Simulation summary

DFT-PBEsol gives B1 indium nitride(001) surface (film thickness 11.6 Å) a ⟨d_NN⟩ of 2.309 Å, a separation of the film's two opposite outermost atomic planes of 9.275 Å and a shortest nearest-neighbor distance of 2.302 Å.
DFT-PBE predicts that the (100) surface of tetragonal silica (SiO2) (#141) (film thickness 3.5 Å) has a ⟨d_NN⟩ of 1.693 Å, a separation of the film's two opposite outermost atomic planes of 2.260 Å and a shortest nearest-neighbor distance of 1.675 Å.
DFT-PBE gives a neutral P-on-Al antisite (next to 4 P) in tetragonal Al4P3As (#115) (+1.5% biaxial strain in the (001) plane, 32-atom supercell) (remark: doubtful) a net spin magnetization integrated over the cell of 0.218 μ_B and a largest on-site spin moment of 0.026 μ_B.
DFT-r2SCAN predicts that a neutral vacant As site (site 1 of 3) in orthorhombic Ga3In3PAs5 (#25) (pure-element reservoirs, 24-atom supercell) (remark: doubtful) has a formation energy E_f of 2.7 eV.
Measurements on Ga2O3 (C2/m) find a volume of 10.44 Å³/atom (273 K, diffraction). DFT-PBEsol gives alpha-Ga2O3 (R-3c) a mean atomic volume of 10 A^3/atom.
MACE-MPA-0 (machine-learned potential) gives Te-site Sb (site 1 of 5) in trigonal Hf4Se3Te5 (#156) (on 1 of 15 sublattice sites) (remark: doubtful: it includes the strain energy of another functional's geometry) a substitution energy E_sub of 1.5 eV.
WC predicts that monoclinic GeSi2N4(010) surface (#11) (film thickness 7.4 Å) (remark: doubtful: it includes the strain energy of another functional's geometry) has a γ_surf of 2.6 J/m^2.
DFT-PBEsol predicts that the (11-20) surface of CdAs2O6 (P-31m) (9.8 Å film) has a γ_surf of 1.1 J/m^2.
DFT-PBEsol gives orthorhombic cobalt ditelluride(001) surface (film thickness 9.8 Å) (remark: doubtful: it includes the strain energy of another functional's geometry) a γ_surf of 0.7 J/m^2.
In the lab, bulk ZnS (4H, P63mc) shows a band gap of 3.85 eV. DFT-PBE gives the (10-10) surface of 4H-ZnS (P63mc) (10.0 Å film) a computed E_gap of 1.9 eV.
Experimentally, bulk CdSe (hexagonal, P63mc) has a band gap of 1.7 eV. DFT-PBE predicts that the (110) surface of cubic cadmium selenide (CdSe) (#225) (film thickness 9.9 Å) has a computed E_gap of 0.0 eV.
DFT (LDA) predicts that trigonal MgCdS2(11-20) surface (#156) (film thickness 8.2 Å) has an electron affinity (EA) of 4.3 eV.
DFT-PBE gives rhombohedral ZnMnTe2 (#160) (remark: not the ground state) a net magnetic moment μ of 1.2 μB/atom.
Experiment gives Ba5Si3 (P4/ncc) a formation enthalpy of -339.2 kJ/mol (powder, Knudsen effusion vapour pressures). vdW-DF-cx gives tetragonal Ba5Si3 (#130) (remark: doubtful: it includes the strain energy of another functional's geometry) a ΔH_f of -0.5 eV atom⁻¹.
PBE+D3(BJ) gives a neutral W vacancy (next to 3 S and 3 Te) in W2S3Te (P3m1) (24-atom cell, from the pure elements) a formation energy E_f of 3.3 eV.
DFT-r2SCAN predicts that the (11-20) surface of MgZr (R-3m) (9.1 Å film) has a computed E_gap of 0.0 eV.
DFT-PBE predicts that trigonal Al3Ni2Ti(10-10) surface (#164) (film thickness 4.8 Å) has a density of states within about 0.2 eV of the Fermi energy of 0.893 states/eV per atom.
PBE+D3(BJ) gives a 2D slab of monoclinic W3S5Se (#8) (1 layer thick) a ΔH_f of -0.8 eV atom⁻¹.
PET-MAD-S 1.6 (machine-learned potential) gives trigonal Zn3SeTe2 (#156) a B_0 of 50 GPa.
Experimentally, YNi (Pnma) has a volume of 20.34 Å³/atom (diffraction). DFT-PBEsol predicts that FeB-type YNi (Pnma) has a mean atomic volume of 19 A^3/atom.
GW (G₀W₀@PBE) gives NaLiIn2Te4 (I422) a computed E_gap of 1.1 eV.
DFT-PBEsol predicts that monoclinic MgSr2B2O6(100) surface (#12) (film thickness 11.8 Å) has a ⟨d_NN⟩ of 1.657 Å, a separation of the film's two opposite outermost atomic planes of 11.66 Å and a shortest nearest-neighbor distance of 1.347 Å.
revPBE gives a (100) thin film of titanium monosilicide (TiSi) (approx. thickness 11 Å, Zr instead of the outermost Ti) (remark: doubtful) a density of states within about 0.2 eV of the Fermi energy of 0.566 states/eV per atom.
DFT (LDA) predicts that a 2D slab of monoclinic SnCdCl4 (#12) (1 layer thick) has an IP of 6.9 eV.
DFT-PBEsol gives cubic PbSrCs2F6 (#225) a B_0 of 46 GPa.
DFT-PBEsol gives tetragonal TiGeSb(100) surface (#129) (film thickness 5.5 Å) a ⟨d_NN⟩ of 2.712 Å, a separation of the film's two opposite outermost atomic planes of 3.767 Å and a shortest nearest-neighbor distance of 2.626 Å.
DFT-r2SCAN gives rhombohedral Ta3C2N (#155) a ΔH_f of -0.7 eV atom⁻¹.
vdW-DF-cx gives Li2AuGa (F-43m) a density of states within about 0.4 eV of the Fermi energy of 0.305 states/eV per atom.
DFT-r2SCAN predicts that the (100) surface of SrHBr (P4/nmm) (8.4 Å film) has a separation of the film's two opposite outermost atomic planes of 6.637 Å and a shortest nearest-neighbor distance of 2.406 Å.
DFT-PBE predicts that rhombohedral SnSi4C5 (#160) has a lattice parameter along the a axis of 3.198 Å and a unit-cell edge length c of 39.48 Å.
DFT-PBE predicts that tetragonal NiTiSi(100) surface (#129) (film thickness 7.2 Å) has a density of states within about 0.2 eV of the Fermi energy of 1.069 states/eV per atom.
DFT-PBEsol gives rhombohedral Si2GeSn(11-20) surface (#160) (H-capped slab of thickness 6.2 Å) (remark: doubtful: it includes the strain energy of another functional's geometry) a γ (relative to bulk and molecular H2) of 0.164 J/m^2.